DFT results

Ti3Pd7 [C2/m], (100) facet, d_slab = 6.9 Å
functional: r2SCAN meta-GGA
density of states within about 0.2 eV of the Fermi energy: 0.769 states/eV per atom

Pd5Se2 [C2/c], (001) facet, d_slab = 8.2 Å
functional: HSE06 hybrid DFT
calculated band gap Eg: 0.0 eV

osbornite (TiN), Si substitutional on Ti (Si_Ti), 1 in every 27 substituted
functional: HSE06 hybrid DFT
substitutional energy: 3.7 eV

HfTi3As2P2 [P3m1], C substituting for P (next to 6 Ti), 1 in 8
functional: HSE06 hybrid DFT
density of states within about 0.4 eV of the Fermi energy: 0.291 states/eV per atom

Rb2ReI6 [Fm-3m], (111) facet, d_slab = 6.5 Å
functional: DFT-LDA
remark: not the ground state
largest atomic spin magnetic moment: 1.951 Bohr magnetons

rutile MgF2
functional: GAM
mean atomic volume: 11 Å^3/atom
measured: volume = 10.73 Å³/atom (diffraction)

Pb4SnS4Se [Cm], neutral interstitial S (S_i), 30-atom supercell
functional: r2SCAN0
calculated widest band gap in the vicinity of the Fermi level: 1.231 eV
calculated HOMO-LUMO gap: 1.231 eV

Hf2V3Pt [R-3m], Pd substitutional on Pt (Pd_Pt), 1 in every 4 substituted
functional: vdW-DF2
remark: doubtful: it includes the strain energy of another functional's geometry
substitutional energy: 1.3 eV

MgZn2O3 [Amm2], Mn substitutional on Zn (Mn_Zn) (site 3 of 4), 1 in every 8 substituted
functional: optB88-vdW
remark: doubtful: it includes the strain energy of another functional's geometry
substitutional energy: 0.3 eV

Ta2Cr2O11 [R-3m], S substitutional on O (S_O) (site 3 of 3), 1 in every 22 substituted
functional: r2SCAN+rVV10
avg. dopant–NN distance: 2.077 Å
change in average atomic volume: 3.162 %

Ta2Ge [I4/mcm], (101) surface, 10.0 Å film
functional: r2SCAN+D3(BJ)
density of states within about 0.2 eV of the Fermi energy: 0.687 states/eV per atom

V3W2Al [P4/mmm], (101) surface, 11.7 Å film
functional: HSE06 hybrid DFT
calculated band gap Eg: 0.0 eV

Sn2Sb2Te5 [P-3m1], neutral H in an interstitial position (H_i), supercell size: 36 atoms, reference: pure elements
functional: rev-vdW-DF2
formation enthalpy: 1.2 eV

Ga3AlP4 [I212121], Ge substitutional on Al (Ge_Al), 1 in every 4 substituted
functional: PBEsol+D3
remark: doubtful: it includes the strain energy of another functional's geometry
substitutional energy: 1.7 eV

Ru2CoNiAl4 [I4/mmm], (100) surface, 8.3 Å film
functional: HSE06 hybrid DFT
workfunction: 4.8 eV

W3Mo [P4/mmm], neutral C interstitial, 32-atom cell, from the pure elements
functional: HSE06 hybrid DFT
remark: doubtful: it includes the strain energy of another functional's geometry
formation enthalpy: 2.0 eV

LaY4Cu5 [P4/mmm], Zr substituting for Y (site 2 of 2), 1 in 16
functional: r2SCAN+SOC
remark: doubtful: it includes the strain energy of another functional's geometry
substitutional energy: 0.3 eV

CoGaGe, (110) film, about 10 Å thick (on the ordered crystal's own axes)
functional: HSEsol
workfunction: 4.8 eV

Pt5NiAs [Pmmm], Pb substitutional on As (Pb_As), 1 in every 4 substituted
functional: optPBE-vdW
density of states within about 0.4 eV of the Fermi energy: 1.134 states/eV per atom
total spin moment per cell: 0.000 Bohr magnetons
largest atomic spin magnetic moment: 0.513 Bohr magnetons

BaSnO3 [P4/mmm], neutral O vacancy (site 1 of 2), under -3% of biaxial strain in the (001) plane, 30-atom cell, from the pure elements
functional: DFT (PBEsol)
formation enthalpy: 3.8 eV

MgY2Te4 [I41/amd], Cu substitutional on Mg (Cu_Mg), 1 in every 4 substituted
functional: DFT (PBEsol)
calculated widest band gap in the vicinity of the Fermi level: 0.282 eV
calculated HOMO-LUMO gap: 0.000 eV

AuNi5Te8 [I-4m2], Zn substituting for Ni (4-fold site), 1 in 10
functional: r2SCAN+rVV10
density of states within about 0.4 eV of the Fermi energy: 0.593 states/eV per atom

ZrNbCN [P3m1], O substitutional on N (O_N), doped with 25% oxygen
functional: rev-vdW-DF2
density of states within about 0.4 eV of the Fermi energy: 0.309 states/eV per atom

Y3Rh2AuIn3 [P-62m]
functional: PET-MAD-S 1.6 (machine-learned potential)
modulus of rigidity (Hill average): 32.56 GPa
isotropic Young's modulus in the Voigt–Reuss–Hill (VRH) scheme: 87.48 GPa
elastic constant C11: 135.8 GPa
elastic constant C12: 70.84 GPa
elastic constant C13: 82.89 GPa
elastic constant C33: 100.2 GPa